First-principles data

PET-OMat-S (machine-learned potential) gives InAl2P2Bi in I-4m2 (remark: without LO-TO splitting) a top zone-centre optical mode of 367 cm-1.
SevenNet-l3i5+D3(BJ) (machine-learned potential) gives NaLuRuH6 in F-43m (remark: without LO-TO splitting) a top zone-centre optical mode of 1927 cm-1.
GFN1-xTB (tight binding) gives ordered Al0.6Ga0.4P0.2As0.8 in Imm2 (remark: without LO-TO splitting) a top zone-centre optical mode of 383 cm-1.
DFT (PBEsol) predicts that MgCeSn in I4/mmm (+2% biaxial strain in the (100) plane) (remark: without LO-TO splitting) has a top zone-centre optical mode of 238 cm-1.
MACE-MPA-0+D3(BJ) (machine-learned potential) gives BiOF in R-3m (remark: without LO-TO splitting) a top zone-centre optical mode of 399 cm-1.
SevenNet-0+D3(BJ) (machine-learned potential) predicts that In2GaAsSb2 in P3m1 (+1.5% biaxial strain in the (0001) plane) (remark: without LO-TO splitting) has a top zone-centre optical mode of 199 cm-1.
WC gives Te in R-3 (at 0.5 GPa) (remark: without LO-TO splitting) a top zone-centre optical mode of 122 cm-1. Measurements on Te (crystalline tellurium, P3121) at ambient pressure find a highest zone-centre phonon of 142 cm⁻¹ (Raman scattering).
DFT (LDA) gives Ar in Pm-3n (at 1.5 GPa) (remark: without LO-TO splitting) a top zone-centre optical mode of 208 cm-1.
DFT (r2SCAN) predicts that ordered Cd0.25Zn0.75Se in P-4m2 (remark: without LO-TO splitting) has a top zone-centre optical mode of 231 cm-1.
optB86b-vdW predicts that cubic CdSe in F-43m (-3% uniaxial strain along [110]) (remark: without LO-TO splitting) has a top zone-centre optical mode of 169 cm-1. In the lab, unstrained CdSe (zincblende, F-43m) shows a zone-centre TO phonon of 169 cm⁻¹ (300 K).
PET-OMat-S (machine-learned potential) gives Li5NBr2 in Immm (+3.38% shear strain between [010] and [100]) (remark: without LO-TO splitting) a top zone-centre optical mode of 642 cm-1.
DFT (PBEsol) predicts that NaCl-type SrO (-1.6% biaxial strain in the (001) plane) (remark: without LO-TO splitting) has a top zone-centre optical mode of 242 cm-1. Experiment gives unstrained SrO (Fm-3m) a highest zone-centre phonon of 224 cm⁻¹.
DFT (r2SCAN) predicts that cinnabar HgTe (+2.4% shear strain between [11-20] and [0001]) (remark: without LO-TO splitting) has a top zone-centre optical mode of 178 cm-1. Experiment gives HgTe (zinc blende, F-43m) a highest zone-centre phonon of 116 cm⁻¹ (film, 1.5 K, resonant Raman scattering).
DFT (r2SCAN) predicts that LuInSe2 in R3m (+0.5% biaxial strain in the (0001) plane) (remark: without LO-TO splitting) has a top zone-centre optical mode of 167 cm-1.
DFT (r2SCAN) gives In6AsPS4 in C2/m (remark: without LO-TO splitting) a top zone-centre optical mode of 246 cm-1.
DFT (r2SCAN) gives ordered Sn0.1Si0.4Ge0.5 in R3m (remark: without LO-TO splitting) a top zone-centre optical mode of 407 cm-1.
vdW-DF3-opt2 gives BSi2As in I-42d (at 4.5 GPa) (remark: without LO-TO splitting) a top zone-centre optical mode of 768 cm-1.
DFT (r2SCAN) gives In2Se in P-3m1 (-1.5% biaxial strain in the (11-20) plane) (remark: without LO-TO splitting) a top zone-centre optical mode of 129 cm-1.
PET-OMat-S (machine-learned potential) gives VNi6Sn in P4/mmm (remark: without LO-TO splitting) a top zone-centre optical mode of 280 cm-1.
PET-OMAD-S+D3(BJ) (machine-learned potential) predicts that CSe2 in Cmce (at 1.5 GPa) (remark: doubtful: it relaxed to a cell whose proportions differ from the given one's by over 8%; without LO-TO splitting) has a top zone-centre optical mode of 1268 cm-1.
AM05 gives Rb2SrMgBi2 in P-4m2 (remark: without LO-TO splitting) a top zone-centre optical mode of 175 cm-1.
MACE-MPA-0 (machine-learned potential) gives Cd3S2Se in Immm (remark: without LO-TO splitting) a top zone-centre optical mode of 216 cm-1.
PET-MAD-S 1.6 (machine-learned potential) predicts that Y2GeS in I-42d (on the lattice of In2GeS) (remark: without LO-TO splitting) has a top zone-centre optical mode of 324 cm-1.
DFT (LDA) gives SnBeSe2 in P63mc (remark: without LO-TO splitting) a top zone-centre optical mode of 483 cm-1.